{"compound": "Ti2FeSeS2", "space_group": "C2, #5", "method": "PBE", "average DOS within approximately ±0.4 eV of the Fermi level [states/eV per atom]": 0.720, "maximum local spin moment [Bohr magnetons]": 2.466}
{"compound": "CoCuTe4", "space_group": "P21/c, #14", "system": "under biaxial strain of -1.5% in the (001) plane", "method": "PBEsol", "average DOS within approximately ±0.4 eV of the Fermi level [states/eV per atom]": 0.412, "energy relative to the unstrained structure [meV/atom]": 5.720, "mean in-plane stress σ_∥ (positive = tensile) [GPa]": -2.770}
{"compound": "lithium", "space_group": "Fm-3m, #225", "method": "PBEsol", "average DOS within approximately ±0.4 eV of the Fermi level [states/eV per atom]": 0.477, "Voigt–Reuss–Hill shear modulus [GPa]": 5.67, "Hill Young's modulus E_H [GPa]": 14.97, "relative total energy (R-3m phase taken as zero) [meV/atom]": 4.15, "measured": "Li (Im-3m): Young's modulus = 7.82 GPa (acoustic pulse-echo); Li (phase not stated): shear modulus = 4.24 GPa (83 K)"}
{"compound": "Ba2FeSnO6", "space_group": "Pmmm, #47", "method": "PBE", "average DOS within approximately ±0.4 eV of the Fermi level [states/eV per atom]": 0.104, "spin polarization P close to the Fermi level [%]": -6.67, "maximum local spin moment [Bohr magnetons]": 3.370, "relative total energy (P4/mmm phase taken as zero) [meV/atom]": -2.34}
{"compound": "Ta4WZrC6", "space_group": "P3m1", "method": "LDA (VWN)", "average DOS within approximately ±0.4 eV of the Fermi level [states/eV per atom]": 0.325}
{"compound": "ordered Hf0.5Zr0.5Si2", "space_group": "Pmma, #51", "system": "under biaxial strain of +1% in the (010) plane", "method": "LAK", "average DOS within approximately ±0.4 eV of the Fermi level [states/eV per atom]": 0.223}
{"compound": "IrPt3Ni4Si8", "space_group": "Pm, #6", "system": "+0.8% [100] uniaxial strain", "method": "SCAN", "average DOS within approximately ±0.4 eV of the Fermi level [states/eV per atom]": 0.259}
{"compound": "Ba2YCu3O8", "space_group": "P4/mmm, #123", "system": "under biaxial strain of -2% in the (001) plane", "method": "PBE", "average DOS within approximately ±0.4 eV of the Fermi level [states/eV per atom]": 0.492, "mean in-plane stress σ_∥ (positive = tensile) [GPa]": -6.578}